Calculated properties

[LC-ωPBE] Lu3GaC2F4 (Cm, no. 8): theoretical smallest direct gap = 7.533 eV
[HSE06] InAl4N5 (Imm2, no. 44), -1% biaxial strain in the (001) plane: theoretical smallest direct gap = 3.444 eV [experiment: Al0.8In0.2N (alloy, P63mc): band gap = 4.24 eV (film, along c, 300 K, spectroscopic ellipsometry)]
[r²SCAN] BeAg2TiS4 (I-42m, no. 121): theoretical smallest direct gap = 1.441 eV
[PBEsol] SrMg2H6 (P4/mmm, no. 123): theoretical smallest direct gap = 2.523 eV
[HSE06] CaWO4 (I4_1/a, no. 88), +0.75% biaxial strain in the (001) plane: theoretical smallest direct gap = 5.713 eV
[ωB97X] Cs2H2FCl3 (Fmm2, no. 42): theoretical smallest direct gap = 10.45 eV
[HSE06+D3(BJ)] Hf3PtSe8 (P-3m1, no. 164), +0.8% biaxial strain in the (0001) plane: theoretical smallest direct gap = 1.440 eV, energy relative to the unstrained cell = 1.525 meV/atom, mean in-plane stress, positive in tension = 1.309 GPa
[vdW-DF2] Y2Sc2InN5 (R3m, no. 160): theoretical smallest direct gap = 1.407 eV
[HSE06] Na2YBiTe4 (P2/m, no. 10), -2% biaxial strain in the (100) plane: theoretical smallest direct gap = 2.122 eV
[LDA] Li3HF2 (P-3m1, no. 164): theoretical smallest direct gap = 5.524 eV
[HSE06] zinc-blende SiGe: theoretical smallest direct gap = 2.658 eV
[DD-RSH-CAM] Cu3TaSe2Te2 (Cmm2, no. 35): theoretical smallest direct gap = 2.634 eV
[PBEsol+D3(BJ)] Mg2SSe (R-3m): theoretical smallest direct gap = 2.672 eV
[LDA] MgHgS2 (I-42d, no. 122): theoretical smallest direct gap = 1.059 eV
[HISS] Cd3ZnO4 (P-43m, no. 215), +1% biaxial strain in the (110) plane, other dimensions held: theoretical smallest direct gap = 2.006 eV, energy relative to the unstrained cell = 2.515 meV/atom, mean in-plane stress, positive in tension = 2.664 GPa [experiment: unstrained Cd3ZnO4 (alloy, Fm-3m): optical gap = 2.8 eV]
[QSGW] Sc3AlN4 (Pm-3m), at 15 GPa: theoretical smallest direct gap = 1.359 eV
[AM05] LaAuCdSb2 (P3m1): theoretical smallest direct gap = 0.441 eV
[HISS+SOC] KCuInGaTe4 (I-4, no. 82) (remark: doubtful: it relaxed to a cell whose proportions differ from the given one's by over 8%): theoretical smallest direct gap = 1.143 eV, hole mass (harmonic mean over directions) = 0.335 m_e
[r²SCAN] MgRuGe2O6 (C2/m, no. 12): theoretical smallest direct gap = 0.612 eV
[PBEsol] Cu2Ga2STe3 (C2, no. 5), +1.8% shear strain between [100] and [010]: theoretical smallest direct gap = 0.395 eV
[revPBE0+SOC] CuAgCdSnSe4 (I-4): theoretical smallest direct gap = 1.160 eV
[SCAN0] Al2B3N5 (R3m): theoretical smallest direct gap = 6.335 eV
[rMGGAC] Mg2HgZn2S5 (R3m, no. 160), on the lattice of Mg2HgZn2Se5: theoretical smallest direct gap = 1.753 eV
[RS-DDH] KSrRhH6 (F-43m, no. 216), +1% biaxial strain in the (110) plane: theoretical smallest direct gap = 5.604 eV
[r²SCAN0] ScInS2 (R-3m, no. 166): theoretical smallest direct gap = 2.996 eV
[HSE12s+SOC] TlNbO4 (P2/c, no. 13): theoretical smallest direct gap = 4.139 eV, shear modulus (Hill average) = 52.95 GPa, Young's modulus (Hill average) = 143.8 GPa, Poisson's ratio (Hill average) = 0.358, longitudinal speed of sound in a polycrystal = 5.468 km/s, transverse speed of sound in a polycrystal = 2.570 km/s
[HSEsol] Na2TaBiO6 (R3), at 4 GPa: theoretical smallest direct gap = 3.295 eV
[TPSSh] AuNCO (Cmcm, no. 63): theoretical smallest direct gap = 2.010 eV
[mBJ] MgCd2ZnSe4 (P-42m, no. 111): theoretical smallest direct gap = 2.499 eV
[LDA] KBe2BO3F2 (R32): theoretical smallest direct gap = 6.014 eV [experiment: optical gap = 8.43 eV (UV absorption edge)]
[Hartree-Fock] Fr4BiAsP4 (Fmm2, no. 42): theoretical smallest direct gap = 4.783 eV
[r²SCAN] CdN6 (C2, no. 5), +1.2% uniaxial strain along [100]: theoretical smallest direct gap = 2.756 eV